{"formula": "hexagonal titanium carbide (TiC)", "sg": "No. 187", "expt.": "TiC (Fm-3m): volume 10.13 Å³/atom (diffraction)", "xc": "LDA", "V/N [Å3/atom]": 10.3}
{"formula": "vacancy-ordered double perovskite Cs2PdI6", "case": "-2% uniaxial strain along [110]", "xc": "PBEsol", "V/N [Å3/atom]": 38.5}
{"formula": "orthorhombic SnVGe2", "sg": "No. 25", "xc": "PBEsol", "remark": "without LO-TO splitting", "top zone-centre optical mode [cm^-1]": 327}
{"formula": "HfSiCSn", "sg": "P3m1", "xc": "PET-OMat-S (machine-learned potential)", "V/N [Å3/atom]": 18.9}
{"formula": "HfSiO4", "sg": "P-3m1", "case": "at 1 GPa", "xc": "PBEsol", "hole eff. mass (directional harmonic avg.) [m₀]": 1.328}
{"formula": "CoAuSi2", "sg": "Pmn21", "case": "-1.2% uniaxial strain along [100]", "xc": "SevenNet-0 (machine-learned potential)", "remark": "doubtful: it relaxed to a cell whose proportions differ from the given one's by over 8%", "V/N [Å3/atom]": 14.2}
{"formula": "LaRu3Sn2", "sg": "P6/mmm", "xc": "PET-OMat-S (machine-learned potential)", "remark": "without LO-TO splitting", "top zone-centre optical mode [cm^-1]": 255}
{"formula": "Pb8Se7Te", "sg": "C2/m", "case": "-2% biaxial strain in the (100) plane", "xc": "PBEsol", "V/N [Å3/atom]": 28.4}